Within DFT (r2SCAN), CuS (Fm-3m, #225) is found to have a calculated VBM–CBM gap of 0.00 eV.
Al6GaPAs6 (Imm2, #44) was studied in DFT-PBEsol, where its harmonic average of the effective mass of holes over crystal directions equals 0.241 mₑ.
Cd2FeDy4Li (R-3m, #166) was studied in SevenNet-l3i5 (machine-learned potential), where its B0 equals 43 GPa.
Within PET-OMat-S+D3(BJ) (machine-learned potential), alpha-Bi2Se3 is found to have a G_VRH of 19.47 GPa, a modulus of elasticity (Hill average) of 49.98 GPa, an elastic stiffness coefficient c11 of 77.44 GPa, an elastic stiffness coefficient c12 of 24.49 GPa, an elastic stiffness coefficient c13 of 25.61 GPa and an elastic stiffness coefficient c33 of 48.51 GPa. As measured, Bi2Se3 (R-3m) has a Young's modulus of 58.6 GPa (thin film on sapphire, approximate value).
Within DFT (LDA), Hg5CdS6 (C2, #5) (remark: doubtful: it relaxed to a cell whose proportions differ from the given one's by over 8%) is found to have an atomic volume of 20.9 Å³/atom.
Within PBE+D3(BJ), Pt2VS6 (C2/m, #12) (on the lattice of VPt2Se6) is found to have a magnetic moment of 0.13 μB per atom.
ZnCd3Mg2Te6 (C222, #21) (+1% uniaxial strain along [100]) was studied in DFT (r2SCAN), where its calculated minimum direct band gap equals 1.779 eV.
Within DFT (r2SCAN), CuSe (F-43m, #216) is found to have an electronic density of states near the Fermi level (within about 0.2 eV) of 0.795 states/eV per atom and a ⟨vF⟩ of 5.353 10⁵ m/s.
Within MACE-MPA-0 (machine-learned potential), MnFe5Ni6 (P4/mmm) is found to have an E_form of -0.04 eV atom⁻¹.
Within DFT-PBEsol, Al3AuLa (I4mm, #107) (at 1.5 GPa) is found to have a relative change in volume ΔV/V0 of -1.548 %.
Within DFT-PBE, cubic WO3 (-2.4% uniaxial strain along [111]) is found to have an atomic volume of 13.9 Å³/atom. Measurements on unstrained WO3 (P21/c) find a volume of 13.22 Å³/atom (diffraction).
Within DFT-PBE, theta-Ga2Cu (P4/mmm, #123) (+1.5% uniaxial strain along [110]) is found to have an a-axis length of 2.876 angstrom, a lattice parameter c of 5.846 angstrom, a density ρ of 6.972 g/cm^3, an average nearest-neighbor distance of 2.561 angstrom, a min. Ga–1NN distance of 2.537 angstrom and a maximum first-shell bond length around gallium of 2.876 angstrom. Measurements on unstrained Ga2Cu (tetragonal, P4/mmm) find a = 2.83, c = 5.84 Å (cell with 3 atoms).